| Formula | Space group | Case | Functional | Remark | Result | measured |
|---|---|---|---|---|---|---|
| LuRhIn | Pnma | - | r2SCAN meta-GGA | - | bulk modulus 113 GPa | - |
| Cd4GeSe6 | Cc | - | r2SCAN+rVV10 | - | shear modulus 18 GPa; Young's modulus 46 GPa | - |
| CuSbSe(201) surface | Pnma, orthorhombic | - | r2SCAN meta-GGA | - | work function 4.53 eV | - |
| potassium niobium selenide (K2Nb3Se6) | Amm2, orthorhombic | - | r2SCAN meta-GGA | with most of the surface rearranged | mean surface energy of the equilibrium shape 0.53 J/m²; share of the equilibrium shape on its main form of face 37 %; flatness of the equilibrium shape 1.68; elongation of the equilibrium shape 1.18; sphericity of the equilibrium shape 0.87; formation energy of a 5 nm particle -1.098 eV per atom | - |
| Y-Th-Bi compound Y3ThBi4 | Cmmm, orthorhombic | - | r2SCAN+rVV10 | 100% if the elements aren't told apart | share of the equilibrium shape on its main form of face 67 % | - |
| zinc gallium aluminum oxide (ZnGaAlO4) | Imma, orthorhombic | (110) facet | r2SCAN meta-GGA | - | surface energy 1.50 J/m2 | - |
| HgZn7(O2)8 | R-3 | - | G0W0 from r2SCAN, before the exciton | - | calculated band gap by G0W0, before the exciton 4.19 eV | - |
| antiperovskite Sc3InB | Pm-3m | (100) surface, sites: 2 | RPA, on RPBE's structures | - | adsorption energy of CO in the RPA -1.82 eV | - |
| Mn-Co-Ga compound MnCo3Ga2 | P4/nmm, tetragonal | - | r2SCAN meta-GGA | - | largest atomic moment 3.14 μB; magnetisation 0.00 T; size of the spin polarisation at Fermi level 0.00 %; lead of parallel spins over the best other order -14 meV per magnetic atom | - |
| alpha-tantalum hemicarbide(0001) surface | - | slab: large | r2SCAN meta-GGA | - | adsorption energy of F by r2SCAN -2.088 eV | - |
| tungsten diselenide | P63/mmc, hexagonal | interstitial Zn (Zn(i)) | the study of a defect in HSE06 (with r2SCAN+rVV10's lattice and size correction) | - | defect's donor level by HSE06, below the conduction-band bottom 0.62 eV; defect's deepest level by HSE06, from the nearer band edge 0.62 eV | - |
| palladium selenide (Pd3Se) | Cmcm, orthorhombic | - | r2SCAN+rVV10 | - | net moment 0.00 μB/atom | - |
| Mn2Fe(CN)6 | P-31m | - | r2SCAN meta-GGA | - | density 2.68 g/cm³; energy above competing phases 191 meV/atom; cohesive energy 5.70 eV/atom | - |
| θ-aluminum oxide | C2/m, monoclinic | - | DD-RSH-CAM | - | calculated excess of the least direct gap over the band gap by DD-RSH-CAM 0.32 eV | - |
| Sc6Sb5Se | C2/m, monoclinic | - | r2SCAN meta-GGA | - | density 5.39 g/cm³; energy above competing phases 3 meV/atom; cohesive energy 4.53 eV/atom; states at Fermi level 0.23 per eV per atom | - |
| ZIS | R3m, rhombohedral | - | r2SCAN+rVV10 | - | energy of a vacancy of S in a face 1.26 eV | - |
| barium rhodium phosphide (BaRh2P2) | I4/mmm, tetragonal | - | r2SCAN meta-GGA | - | shear modulus 49 GPa; Young's modulus 126 GPa | - |
| α-aluminium fluoride | R-3c, rhombohedral | no spin | r2SCAN meta-GGA | - | volume 10.8 Å³/atom | AlF3 (R-3c): volume = 10.90 Å³/atom (diffraction) |
| CdZn3Se4 | P-43m | - | r2SCAN, averaged at 300 K, over all directions | - | mean hole mass 0.75 mₑ | - |
| hafnium titanium nitride (HfTi3N2) | Amm2, orthorhombic | - | r2SCAN+rVV10 | - | volume 13.0 Å³/atom | - |
| T′-La2CuO4 | I4/mmm | (101) surface | r2SCAN meta-GGA | - | surface energy 0.95 J/m2 | - |
| Gd3CuO6 | P-1 | (110) surface | r2SCAN meta-GGA | - | surface energy 1.07 J/m2 | - |
| SnMgAsP(100) surface | I212121, orthorhombic | - | r2SCAN meta-GGA | - | surface energy 0.79 J/m2 | - |
| In2Ag2Te3Se | C2, monoclinic | - | HSE06 hybrid DFT | - | calculated band gap 0.95 eV | - |
| Dy-Ag-Al compound DyAg5Al7 | Imm2, orthorhombic | - | r2SCAN meta-GGA | 4f moments left out | net moment 0.00 μB/atom | - |
| cadmium zinc sulfide (Cd2ZnS3) | Imm2, orthorhombic | - | r2SCAN meta-GGA | - | binding energy of a hydrogen-like donor 30.4 meV; orbital radius of a hydrogen-like donor 26.1 Å; static permittivity that screens a point charge 9.0 | - |
| D03 triiron aluminide(110) surface | - | - | RPBE | on (110), next to Fe | barrier to splitting gaseous N2 in RPBE 1.00 eV; barrier to splitting adsorbed N2 in RPBE 1.35 eV; transition-state energy for splitting N2 in RPBE 1 eV | - |
| iron aluminum oxide (Fe9Al15O32) | C2/m, monoclinic | - | HSE06 hybrid DFT | - | calculated band gap 0.47 eV | - |
| Zr3GeSi(131) surface | Cmmm, orthorhombic | - | r2SCAN meta-GGA | - | adsorption energy of whole H2O in r2SCAN -1.32 eV | - |
| Cu4Mo5O17 | P-1 | (100) surface | r2SCAN meta-GGA | - | ionization energy 5.84 eV | - |
| Mg2SeS | P-4m2 | (112) surface | r2SCAN meta-GGA | - | adsorption energy of whole H2 in r2SCAN -0.14 eV | - |
| silver copper vanadium fluoride (Ag11CuV12F72) | C2/m, monoclinic | - | r2SCAN meta-GGA | the magnetic order is undecided | net moment 0.00 μB/atom | - |